Simulation summary

When the hexagonal close-packed yttrium (10-10) surface (18.7 Å thick) is calculated with DFT-LDA, the theoretical bandgap energy is 0.0 eV. Experiment gives bulk Y (α, P63/mmc) a band gap of 0 eV (a metal, no gap). We ran DFT (PBE) on the (11-20) surface of Cd2Zn3S4Te in R3m (4.1 Å film) and found that its E_vac − E_VBM is 6.0 eV. We ran DFT (PBE) on the ordered Mg0.5Zn0.5O (11-20) surface in P3m1 (8.2 Å thick) and found that its E_surf is 1.1 J/m². When NbSi6Ta2 in C222 is calculated with vdW-DF-C09, the density of states within about 0.2 eV of the Fermi energy is 0.345 states/eV per atom. When the NbO5Ta (010) surface in P2_1/m (5.8 Å thick) is calculated with DFT (PBE), the mean nearest-neighbor separation is 1.869 angstrom, the film thickness measured between the outermost atomic centers is 5.145 angstrom and the min. internuclear distance is 1.799 angstrom. We ran DFT (PBEsol) on Fe6Ge2Si3Sn in P3m1 and found that its formation energy is -0.3 eV per atom. We ran DFT (PBEsol) on the (001) surface of AlTaO4 in P2/c (9.8 Å film) and found that its mean nearest-neighbor separation is 1.866 angstrom, its film thickness measured between the outermost atomic centers is 8.968 angstrom and its min. internuclear distance is 1.824 angstrom. When Cd10Hg2SSeTe10 in P1 is calculated with optB88-vdW (remark: doubtful: the gap is so narrow that the bands may be inverted), the mh* (harmonic average over directions) is 0.081 m_0. We ran DFT (PBEsol) on alpha-Si3N4 in P31c (remark: doubtful: it includes the strain energy of another functional's geometry) and found that its formation energy is -1.2 eV per atom. Measurements on Si3N4 (P31c) find a formation enthalpy of -828.7 kJ/mol (powder, 298.15 K, fluorine combustion calorimetry). When a neutral Ga vacancy (site 2 of 3) in Ga3AlAs2Bi2 in P3m1 (32-atom cell, from the pure elements) is calculated with PET-MAD-S 1.6 (machine-learned potential), the formation enthalpy is 2.0 eV. When the Cu3Ni2 (001) surface in Immm (12.7 Å thick) is calculated with DFT (PBEsol), the density of states within about 0.2 eV of the Fermi energy is 1.078 states/eV per atom and the highest spin moment of any atom is 0.428 μB. When a (0001)-oriented slab of gallia (approx. thickness 9 Å, Y instead of the outermost Ga) is calculated with HSE06@PBE, the conduction band minimum below the vacuum level is 1.0 eV. We ran rev-vdW-DF2 on HfSe6TiZr in R3 (remark: doubtful: it includes the strain energy of another functional's geometry) and found that its formation energy is -1.3 eV per atom. We ran PBE+D3(BJ) on ordered Zr0.5Ti0.5NCl in Pmm2 and found that its volume per atom is 18 Å^3/atom. When the SiV (010) surface in Amm2 (10.5 Å thick) is calculated with revPBE, the density of states within about 0.2 eV of the Fermi energy is 0.690 states/eV per atom. When ordered CuCl0.75Br0.25 in P3m1 is calculated with DFT (PBEsol), the lattice constant a is 3.788 angstrom and the c is 12.57 angstrom. When ordered Ba0.5Sr0.5Hf0.5Ti0.5O3 in Pmmm is calculated with SCAN (remark: doubtful: it includes the strain energy of another functional's geometry), the ΔE_mix vs. Cmmm BaSrHf2O6 and Cmmm BaSrTi2O6 is 9.196 meV per atom. When Nb3Co5Ni3 in Cm is calculated with DFT (PBEsol), the net spin moment is 0.2 μB/atom. We ran DFT (PBE) on a neutral titanium-on-silicon antisite defect (Ti_Si) (site 1 of 2) in C2SiTi in P3m1 (32-atom cell, μi = μi(pure element)) and found that its formation enthalpy is 0.4 eV. When phosphorus substituting for silicon (P_Si) (site 5 of 5) in ordered Sn0.375Si0.625 in P3m1 (5% P substitution) is calculated with DFT-LDA (remark: doubtful), the density of states within about 0.4 eV of the Fermi energy is 0.185 states/eV per atom. When the ordered CdS0.6Se0.4 (010) surface in Cm (4.3 Å thick) is calculated with vdW-DF-cx, the E_vac − E_VBM is 5.9 eV. We ran DFT (PBE) on ordered NbWS2.5Te0.5Se in Pm (remark: doubtful: it includes the strain energy of another functional's geometry) and found that its formation energy is -0.8 eV per atom. When a neutral aluminum-site vacancy (V_Al) in AlGa2N3 in I-4m2 (cell size N_atoms = 30) is calculated with DFT (PBEsol), the mean outward relaxation of the nearest neighbours around the defect is 0.231 angstrom and the largest displacement magnitude among host-lattice atoms is 0.232 angstrom. When a neutral titanium-site vacancy (v_Ti) in O4TiV in Cmmm (cell size N_atoms = 24) is calculated with RPBE (remark: doubtful: the average over energy may be far from the value at the Fermi level itself, and can even change the other way), the density of states within about 0.4 eV of the Fermi energy is 0.053 states/eV per atom.